Zr3As [P42/n, No. 86] by r²SCAN → net spin moment 0.00 μB/atom
CrN2 (chromium dinitride) [P63/mmc, No. 194] by r²SCAN → net spin moment 0.00 μB/atom
Cs3TlMo2(SO4)6 [P-3, No. 147] by r2SCAN+U (remark: the magnetic order is undecided) → net spin moment 0.17 μB/atom
Tb15P14 [I4/m] by r²SCAN (remark: 4f moments left out) → net spin moment 0.00 μB/atom
TlCa5Ge9O24 [P1] by HSE → net spin moment 0.00 μB/atom
RbGe2SiP3 [Pmc21, No. 26] by HSEsol → net spin moment 0.00 μB/atom
M'-gadolinium tantalate by r2SCAN+rVV10 → net spin moment 0.00 μB/atom; vs experimental value: GdTaO4 (C2/c): saturation moment per atom = 1.147 μB (powder, saturating magnetisation at 2 K and 9 T)
NiAl (nickel monoaluminide) [Cmcm, No. 63] by r²SCAN → net spin moment 0.00 μB/atom
Al4C2SeS [I-4, No. 82] by r²SCAN → net spin moment 0.00 μB/atom
Pt2AuSe6 [C2/m, No. 12] by r2SCAN+rVV10 → net spin moment 0.00 μB/atom
Mn2Ni4InGa [P4/mmm, No. 123] by r²SCAN → net spin moment 1.18 μB/atom; vs experimental value: Mn2Ni4InGa (alloy, Fm-3m): saturation moment per atom = 1.034 μB (6 K, SQUID magnetometry)
Nd2NiGeO6 [P21/c] by r²SCAN (remark: 4f moments left out) → net spin moment 0.00 μB/atom